When Np2SrN4 [#63] is calculated with DFT-r2SCAN, the atomic volume is 15 A^3/atom.

As measured, KAgF3 (Pnma) has a volume of 16.09 Å³/atom (293 K, diffraction). When potassium trifluoroargentate(II) [#62] is calculated with DFT-r2SCAN, the atomic volume is 16 A^3/atom.